Task: estimate the r²SCAN result for CdHg3Zn3Te7 in R3m (-1.2% biaxial strain in the (0001) plane).
Answer: atomic volume 31.9 Å3/atom

Q: What does PET-OMat-S (machine-learned potential) give for Sc3Ti5P8 in R-3m?
A: The atomic volume is 16.6 Å3/atom.

Q: What does LDA give for AsTe in Fm-3m (+0.5% uniaxial strain along [001])?
A: The atomic volume is 25.5 Å3/atom.

Q: What does MACE-MPA-0 (machine-learned potential) give for MnNi3 in I4/mmm?
A: The atomic volume is 11.5 Å3/atom.
Experiment gives MnNi3 (Pm-3m) a volume of 11.60 Å³/atom (diffraction).

Q: What does PBEsol give for Zr3Rh2PdAlIn2 in Amm2 (+2% biaxial strain in the (001) plane)?
A: The atomic volume is 18.5 Å3/atom.

Q: What does PBEsol give for Fe4As3PSe4 in P-1 (P-1 order with 40% unlike pairs)?
A: The atomic volume is 15.0 Å3/atom.

Task: estimate the MACE-MPA-0+D3(BJ) (machine-learned potential) result for KLaZrSnO6 in P-42c.
Answer: atomic volume 13.7 Å3/atom

Task: estimate the WC result for Rb2HfClBr5 in I4mm.
Answer: atomic volume 32.7 Å3/atom

Task: estimate the r2SCAN+D3(BJ) result for In2S2Te in R3m.
Answer: atomic volume 25.2 Å3/atom

Q: What does r2SCAN+SOC give for La4ZrN5 in I4/m?
A: The atomic volume is 17.0 Å3/atom.

Q: What does MACE-MPA-0 (machine-learned potential) give for Sr2RhCdN in P4/mmm?
A: The atomic volume is 23.8 Å3/atom.

Task: estimate the PBEsol result for MnFe2Co4Pt2 in P3m1 (-1% biaxial strain in the (0001) plane).
Answer: atomic volume 11.9 Å3/atom

Q: What does PBEsol give for Ru4Rh2NiAl7 in C2/m (at 3 GPa)?
A: The atomic volume is 12.8 Å3/atom.

Task: estimate the r²SCAN result for TiIn2AlO6 in R3 (+2% biaxial strain in the (0001) plane).
Answer: atomic volume 11.2 Å3/atom

Task: estimate the PET-OMat-S (machine-learned potential) result for ordered Hg0.6Cd0.4Se in R-3m.
Answer: atomic volume 24.2 Å3/atom

Task: estimate the PBEsol result for Cd7S6Te in R-3m.
Answer: atomic volume 20.5 Å3/atom